Computed values

DFT-r2SCAN predicts that CrVO$_3$F (No. 63) has a largest spin moment on one atom of 2.870 μB. LAK predicts that Sc$_2$LuAlO$_6$ (No. 187) (at 6 GPa) has a hole mass (harmonic mean over directions) of 1.316 m_e. rev-vdW-DF2 gives 1T-PtS2 (P-3m1) a volume of 18.1 Å³ per atom. When it is measured, the volume is 18.26 Å³/atom (diffraction). DFT-r2SCAN predicts that Co4InGe (P-6m2) has a net magnetic moment of 1.00 μB per atom. DFT-PBE predicts that MnAs$_2$P$_2$ (No. 15) has a volume of 16.9 Å³ per atom. SCAN gives HgMg$_5$Te$_6$ (No. 8) a hole mass (harmonic mean over directions) of 0.381 m_e. GLLB-SC predicts that TiSiC$_2$ (No. 156) (+1.2% isotropic strain within the (0001) plane) has a calculated smallest direct gap of 2.157 eV. DFT-PBEsol gives CrNb$_3$S$_6$ (No. 182) (+1% isotropic strain within the (10$\bar{1}$0) plane) (remark: doubtful) a net magnetic moment of 0.30 μB per atom. Experimentally, unstrained CrNb3S6 (P6322) has a saturation moment per atom of 0.27 μB (magnetometry). MACE-MPA-0 (machine-learned potential) gives TaCrN$_2$ (No. 156) a formation energy of -0.68 eV per atom. DFT (LDA) gives CrFe4 (C2/m) (+3.6% uniaxial strain along [001]) a calculated band gap of 0.00 eV. DFT-PBE predicts that AlMo (P4/mmm) has a density of 6.631 g/cm³, a mean distance to the nearest neighbour of 2.715 Å, a lattice constant a of 2.715 Å, a lattice constant c of 4.176 Å and a mean distance from the Mo site to its 12 nearest neighbours of 2.796 Å. DFT-PBE predicts that PtCuAl3 (P3m1) (+1% biaxial strain in the (0001) plane) has a strain normal to the (0001) plane of -0.426 %. DFT-PBEsol gives La$_4$Zr$_3$O$_{12}$ (No. 148) (shear strain of +3% between the [11$\bar{2}$0] and [0001] directions) a hole mass (harmonic mean over directions) of 1.087 m_e, an energy relative to the unstrained cell of 2.950 meV/atom and a shear stress of 2.336 GPa. DFT-PBEsol predicts that Bi$_2$RuFeO$_6$ (No. 146) (-1% isotropic strain within the (0001) plane) has a lattice constant a of 5.562 Å, a lattice constant c of 13.54 Å, a density of 9.211 g/cm³, a mean distance to the nearest neighbour of 2.061 Å, a shortest distance from Fe to its first shell of neighbours of 1.963 Å and a longest distance from Fe to its first shell of neighbours of 2.103 Å. PET-MAD-S 1.6 (machine-learned potential) predicts that Ge$_2$STe (No. 129) (at 3 GPa) has a volume of 22.6 Å³ per atom. optB86b-vdW predicts that Ta$_5$VN$_6$ (No. 189) has a density of states within about 0.4 eV of the Fermi level of 0.163 states/eV per atom. DFT-PBE gives Cd2SSe (P3m1) (on the lattice of Hg2SSe) a shear modulus (Hill average) of 16.36 GPa, a Young's modulus (Hill average) of 43.36 GPa, an elastic constant C11 of 64.31 GPa, an elastic constant C12 of 32.50 GPa and an elastic constant C13 of 26.35 GPa. DFT-PBE gives KSrHfBiO$_6$ (No. 216) (-0.75% isotropic strain within the (111) plane) a lattice constant a of 8.325 Å, a density of 7.025 g/cm³, a mean distance to the nearest neighbour of 2.235 Å, a shortest distance from Sr to its first shell of neighbours of 2.892 Å, a longest distance from Sr to its first shell of neighbours of 3.023 Å and a strain normal to the (111) plane of 0.628 %. DFT-r2SCAN gives ScGe$_2$InTe$_5$ (No. 156) (remark: doubtful: it includes the strain energy of another functional's geometry) a formation energy of -0.49 eV per atom. DFT-PBEsol gives monoclinic hafnium dioxide ((001) in-plane biaxial strain of +1.5%, no out-of-plane cell relaxation) a mean distance to the nearest neighbour of 2.088 Å, a shortest distance from Hf to its first shell of neighbours of 2.054 Å and a longest distance from Hf to its first shell of neighbours of 2.262 Å. PET-OMat-S (machine-learned potential) gives HgZn$_2$S$_2$Se (No. 156) a formation energy of -0.53 eV per atom. DFT-PBEsol gives LaScFe$_4$ (No. 216) (+2% [001] uniaxial strain) a calculated band gap of 0.00 eV. DFT-PBEsol predicts that In2AlAsSb2 (P3m1) (-1.6% biaxial strain in the (0001) plane) has a lattice constant a of 4.343 Å, a lattice constant c of 10.98 Å, a density of 5.323 g/cm³, a mean distance to the nearest neighbour of 2.663 Å, a shortest distance from As to its first shell of neighbours of 2.591 Å and a longest distance from As to its first shell of neighbours of 2.643 Å. DFT-PBE gives rock-salt indium monotelluride (at 2 GPa) a lattice constant a of 6.193 Å, a density of 6.779 g/cm³, a mean distance to the nearest neighbour of 3.097 Å, a shortest distance from In to its first shell of neighbours of 3.097 Å, a longest distance from In to its first shell of neighbours of 3.097 Å and a change in volume of -4.412 %. Experimentally, InTe (Fm-3m) at ambient pressure has a = 6.154 Å. Experimentally, InTe (I4/mcm) at ambient pressure has a density of 6.29 g/cm³ (298 K).